First-principles data

Compound, Space group, Method, Result, experiment
LiPdH₃, No. 221, r2SCAN, crystal density 4.59 g cm⁻³; energy above the convex hull of competing phases 11 meV atom⁻¹; atomisation energy per atom 2.84 eV/atom; density of states at the Fermi energy 0.11 per eV per atom, -
CsScW₂O₈, No. 164, r2SCAN, crystal density 4.65 g cm⁻³; atomisation energy per atom 6.32 eV/atom, -
LiTl2IrCl6, P-3m1, r2SCAN+rVV10, volume per atom 23.8 A^3/atom, -
Zr2TlC, P63/mmc, r2SCAN, crystal density 8.92 g cm⁻³; energy above the convex hull of competing phases -66 meV atom⁻¹; density of states at the Fermi energy 0.27 per eV per atom, "density = 9.17 g/cm³ (M2AX (211 MAX phase), theoretical density from lattice parameters)"
Ac₂PI, No. 166, PBEsol with the coupling to phonons, γ 4.41 mJ/(mol K²), -
Bi₂Cd₂S₃I₄, No. 164, HSE06, theoretical direct band gap 1.21 eV, -
LiIn₂PS₂, No. 119, "r2SCAN+rVV10 with independent particles and HSE06's gap, at long wavelengths", Δn(ω→0) in the IPA 0.016; zero-frequency IPA refractive index n(0) 2.46, -
CaHBr, No. 166, r2SCAN+rVV10, volume per atom 22.4 A^3/atom, CaHBr (P4/nmm): volume = 19.62 Å³/atom (diffraction)
RbLiPb₂Te₃, No. 187, r2SCAN+rVV10, static dielectric constant κ 21.0, -
Au4Sn5, R3m, PBEsol, theoretical energy band gap 0.00 eV, -
Rb₂LiPO₄, No. 216, r2SCAN, magnetic moment per atom 0.00 μB/atom, -
CsRbPt, No. 194, r2SCAN+rVV10, ΔH_f -0.03 eV/atom, -